Q: What does r²SCAN+rVV10 give for Ba2BeNpS5 (space group Cmc21)?
A: The net magnetization is 0.00 μB per atom.

Q: What does r²SCAN+U give for Cu$_2$Co$_3$MnO$_8$ (space group P2$_1$3, no. 198)?
A: The net magnetization is 0.14 μB per atom.

Task: estimate the r²SCAN result for Lu$_6$NpO$_{12}$ (space group R$\bar{3}$, no. 148).
Answer: net magnetization 0.05 μB per atom

Task: estimate the r²SCAN result for CeOsGeH2 (space group Cmcm).
Answer: net magnetization 0.16 μB per atom

Task: estimate the r²SCAN result for Y3In (space group Pm-3m).
Answer: net magnetization 0.44 μB per atom

Q: What does r²SCAN+U give for Mn$_3$O$_5$F (space group P$\bar{1}$, no. 2)?
A: The net magnetization is 1.11 μB per atom.

Task: estimate the r²SCAN+rVV10 result for Rb$_2$NbCl$_5$F (space group I4mm, no. 107).
Answer: net magnetization 0.00 μB per atom

Q: What does r²SCAN give for Hf$_4$TiPd (space group P4/mmm, no. 123)?
A: The net magnetization is 0.00 μB per atom.

Task: estimate the r²SCAN result for Ti$_5$ZnAl$_3$ (space group P6$_3$/mcm, no. 193).
Answer: net magnetization 0.00 μB per atom

Q: What does r²SCAN+U give for NiSn$_3$(PO$_4$)$_4$ (space group Pm, no. 6)?
A: The net magnetization is 0.00 μB per atom.

Experimentally, GdFe2 (Fd-3m) has a saturation moment per atom of 1.12 μB (C15).
Q: What does r²SCAN give for C15 GdFe$_2$?
A: The net magnetization is 1.12 μB per atom.

Task: estimate the r²SCAN result for Hf2MnPt (space group P4/mmm).
Answer: net magnetization 0.51 μB per atom

Q: What does r²SCAN give for Sc$_4$ZrCu (space group P4/mmm, no. 123)?
A: The net magnetization is 0.00 μB per atom.

Task: estimate the r²SCAN+rVV10 result for C$_4$H$_{10}$Cl$_4$NbS$_2$ (space group P2$_1$, no. 4).
Answer: net magnetization 0.05 μB per atom

Q: What does r²SCAN give for Ba$_7$Ta$_2$Nb$_4$O$_{21}$ (space group R$\bar{3}$m, no. 166)?
A: The net magnetization is 0.02 μB per atom.

Q: What does r²SCAN give for Nb4CoRh5 (space group P-1)?
A: The net magnetization is 0.00 μB per atom.

Q: What does r²SCAN+rVV10 give for Ra2US6 (space group P42/nmc)?
A: The net magnetization is 0.22 μB per atom.

Q: What does r²SCAN give for Fe$_3$In$_2$S$_2$ (space group R$\bar{3}$m, no. 166)?
A: The net magnetization is 1.03 μB per atom.

Task: estimate the r²SCAN+U result for LiUF4 (space group C2/c).
Answer: net magnetization 0.00 μB per atom

Task: estimate the r²SCAN result for Ti$_4$WIn$_3$ (space group P4/mmm, no. 123).
Answer: net magnetization 0.00 μB per atom

Task: estimate the r²SCAN+rVV10 result for Ce3Pt3Bi4 (space group I-43d).
Answer: net magnetization 0.00 μB per atom

Experimentally, SrRuO3 (Pnma) has a net moment of 0.324 μB/atom (roughly, extrapolated to 0 K, by SQUID magnetometry, on a single crystal).
Q: What does r²SCAN give for SrRuO$_3$ (space group P6$_3$/mmc, no. 194)?
A: The net magnetization is 0.00 μB per atom.

Task: estimate the r²SCAN result for Ti$_4$VGa$_3$ (space group I4/mcm, no. 140).
Answer: net magnetization 0.30 μB per atom

Task: estimate the r²SCAN result for RaHg2F8 (space group I422).
Answer: net magnetization 0.00 μB per atom